Simulation summary

| compound | space group | system | observed | theory | remark | result |
|---|---|---|---|---|---|---|
| GeS2 | Pc | Br substituting for S (site 7 of 12), 1 in 24 | - | PBEsol | - | a-axis lattice constant 6.782 Å; b lattice parameter 22.94 Å; lattice parameter c 6.829 Å; mean dopant–neighbour distance over the 2 closest atoms 2.670 Å; ΔV_atom/V_atom 2.728 % |
| Pt4TaSe7Te3 | No. 156 | - | - | r2SCAN+D3(BJ) | - | a-axis lattice constant 3.771 Å; lattice parameter c 27.85 Å |
| NbSi | No. 198 | Nb-site Ta (Ta_Nb), 1 of 16 replaced | - | r²SCAN | - | a-axis lattice constant 5.042 Å; mean dopant–neighbour distance over the 13 closest atoms 2.882 Å; ΔV_atom/V_atom -0.100 % |
| CoNa4O4 | No. 2 | O-site N (N_O) (site 4 of 4), 1 of 16 replaced | - | HSE06 | not the ground state | a-axis lattice constant 5.698 Å; b lattice parameter 5.695 Å; lattice parameter c 8.626 Å; mean distance between the dopant and the closest atom 1.656 Å; ΔV_atom/V_atom 0.182 % |
| HfPo | No. 194 | - | a = 4.058, c = 6.717 Å | r²SCAN | - | a-axis lattice constant 3.760 Å; lattice parameter c 8.291 Å |
| Ir3Mo | No. 194 | Mo-site In (In_Mo), 16.7% In doping | - | r²SCAN | - | a-axis lattice constant 5.524 Å; lattice parameter c 4.425 Å; mean dopant–neighbour distance over the 12 closest atoms 2.795 Å; ΔV_atom/V_atom 1.131 % |
| CuPtLa3 | No. 12 | - | - | r²SCAN | - | a-axis lattice constant 20.44 Å; b lattice parameter 4.076 Å; lattice parameter c 6.885 Å; volumetric mass density 7.932 g cm⁻³; average nearest-neighbor distance 2.873 Å; conventional unit cell angle β 99.65 deg |
| InPd2Pt | No. 123 | Pd-site Au (Au_Pd), 12.5% Au doping | - | r²SCAN | - | a-axis lattice constant 4.026 Å; lattice parameter c 4.018 Å; mean dopant–neighbour distance over the 12 closest atoms 2.861 Å; ΔV_atom/V_atom 1.032 % |
| Al4Ga2P3As3 | No. 8 | P-site Si (Si_P) (site 3 of 3), 1 of 6 replaced | - | r²SCAN | - | a-axis lattice constant 20.51 Å; b lattice parameter 3.960 Å; lattice parameter c 6.841 Å; mean dopant–neighbour distance over the 4 closest atoms 2.429 Å; ΔV_atom/V_atom 1.154 % |
| ZrSnTe4 | Cmc21 | - | - | r2SCAN+D3(BJ) | - | a-axis lattice constant 4.078 Å; b lattice parameter 16.41 Å; lattice parameter c 11.45 Å; volumetric mass density 6.247 g cm⁻³; average nearest-neighbor distance 2.831 Å; average spacing between neighboring layers 8.203 Å |
| LaYCu2O2Te2 | P4mm | Sb substituting for Te (site 2 of 2), 1 in 8 | - | r²SCAN | - | a-axis lattice constant 4.073 Å; lattice parameter c 9.446 Å; mean dopant–neighbour distance over the 4 closest atoms 2.568 Å; ΔV_atom/V_atom 0.156 % |
| Cu3Ba2O5 | No. 12 | - | - | r²SCAN | - | a-axis lattice constant 5.488 Å; b lattice parameter 18.32 Å; lattice parameter c 3.798 Å |
| Fe2Y3Ge7 | No. 10 | Ge-site Si (Si_Ge) (site 4 of 4), 1 of 14 replaced | - | r²SCAN | - | a-axis lattice constant 4.180 Å; b lattice parameter 4.185 Å; lattice parameter c 12.64 Å; mean dopant–neighbour distance over the 2 closest atoms 2.218 Å; ΔV_atom/V_atom -0.668 % |
| A15 Mo3Sn | Pm-3n | Au substituting for Mo, 1 in 24 | - | r²SCAN | - | a-axis lattice constant 5.106 Å; mean dopant–neighbour distance over the 14 closest atoms 2.998 Å; ΔV_atom/V_atom 0.740 % |
| Ni4Co2FeMn | No. 115 | - | - | r²SCAN | - | a-axis lattice constant 3.560 Å; lattice parameter c 6.984 Å |
| Ir3Ga2Al | P4/mmm | - | - | r²SCAN | - | a-axis lattice constant 3.011 Å; lattice parameter c 9.068 Å |
| Ba2NCl | No. 166 | Cl-site S (S_Cl), 1 of 7 replaced | - | r²SCAN | - | a-axis lattice constant 4.138 Å; lattice parameter c 22.44 Å; mean dopant–neighbour distance over the 6 closest atoms 3.215 Å; ΔV_atom/V_atom -0.231 % |
| thiogallate-type Al2CdS4 | - | Al-site Si (Si_Al) (site 2 of 2), 1 of 10 replaced | - | r²SCAN | - | a-axis lattice constant 5.678 Å; lattice parameter c 9.926 Å; mean dopant–neighbour distance over the 4 closest atoms 2.180 Å; ΔV_atom/V_atom 0.622 % |
| AgRuSc4 | No. 123 | Ru-site Pt (Pt_Ru), 1 of 4 replaced | - | r²SCAN | - | a-axis lattice constant 3.245 Å; lattice parameter c 11.93 Å; mean dopant–neighbour distance over the 8 closest atoms 2.793 Å; ΔV_atom/V_atom 0.394 % |
| GaAu2Mg | No. 194 | Ga-site Al (Al_Ga), 1 of 8 replaced | - | r²SCAN | - | a-axis lattice constant 4.383 Å; lattice parameter c 8.675 Å; mean dopant–neighbour distance over the 6 closest atoms 2.617 Å; ΔV_atom/V_atom -0.141 % |
| CuLaO2 | No. 194 | La-site Lu (Lu_La), 1 of 8 replaced | - | HSE06 | - | a-axis lattice constant 3.785 Å; lattice parameter c 11.40 Å; mean dopant–neighbour distance over the 6 closest atoms 2.298 Å; ΔV_atom/V_atom -2.260 % |
| Zn3MgSe3Te | No. 156 | Te-site Sb (Sb_Te), 1 of 4 replaced | - | r²SCAN | - | a-axis lattice constant 4.112 Å; lattice parameter c 13.66 Å; mean dopant–neighbour distance over the 4 closest atoms 2.576 Å; ΔV_atom/V_atom -0.335 % |
| TaNbNi2Al4 | Cm | - | - | r²SCAN | - | a-axis lattice constant 8.956 Å; b lattice parameter 3.771 Å; lattice parameter c 7.597 Å; volumetric mass density 7.124 g cm⁻³; average nearest-neighbor distance 2.653 Å; conventional unit cell angle β 114.9 deg |
| AlGa3InP5 | No. 44 | P-site As (As_P) (site 3 of 5), 10% As doping | - | HSE06 | - | a-axis lattice constant 3.938 Å; b lattice parameter 3.934 Å; lattice parameter c 27.96 Å; mean dopant–neighbour distance over the 4 closest atoms 2.509 Å; ΔV_atom/V_atom 1.092 % |
| Pt8Ba2As | No. 8 | Ba-site Sr (Sr_Ba), 1 of 6 replaced | - | r²SCAN | - | a-axis lattice constant 5.583 Å; b lattice parameter 18.21 Å; lattice parameter c 4.263 Å; mean dopant–neighbour distance over the 17 closest atoms 3.376 Å; ΔV_atom/V_atom -0.605 % |
| Cu2HgSnS4 | I-42m | Se substituting for Sn, 1 in 5 | - | r²SCAN | - | a-axis lattice constant 5.555 Å; lattice parameter c 11.04 Å; mean dopant–neighbour distance over the 4 closest atoms 2.503 Å; ΔV_atom/V_atom -0.226 % |
| Cr2FeSrO8 | No. 147 | O-site F (F_O) (1-fold site), 1 of 24 replaced | - | r²SCAN | - | a-axis lattice constant 5.439 Å; lattice parameter c 6.738 Å; mean distance between the dopant and the closest atom 1.821 Å; ΔV_atom/V_atom 1.077 % |
| Co3Se4O10Cl2 | No. 12 | Co-site Cr (Cr_Co) (site 2 of 2), 1 of 6 replaced | - | r²SCAN | - | a-axis lattice constant 7.309 Å; b lattice parameter 13.91 Å; lattice parameter c 5.825 Å; mean dopant–neighbour distance over the 4 closest atoms 1.980 Å; ΔV_atom/V_atom 0.312 % |
| WSiC2 | No. 160 | - | - | r²SCAN | - | a-axis lattice constant 3.111 Å; lattice parameter c 66.21 Å |
| MnAu4Ag | P4/mmm | Mo substituting for Mn, 1 in 4 | - | r²SCAN | not the ground state | a-axis lattice constant 3.454 Å; lattice parameter c 8.752 Å; mean dopant–neighbour distance over the 10 closest atoms 2.851 Å; ΔV_atom/V_atom 0.743 % |
| AlZnAgSc | No. 216 | Al-site Sn (Sn_Al), 1 of 8 replaced | - | r²SCAN | - | a-axis lattice constant 6.498 Å; mean dopant–neighbour distance over the 8 closest atoms 2.912 Å; ΔV_atom/V_atom 1.424 % |
| Zn3ZrSc | No. 63 | - | - | r²SCAN | - | a-axis lattice constant 3.276 Å; b lattice parameter 25.52 Å; lattice parameter c 4.263 Å; volumetric mass density 6.195 g cm⁻³; average nearest-neighbor distance 2.645 Å; shortest interatomic distance 2.447 Å |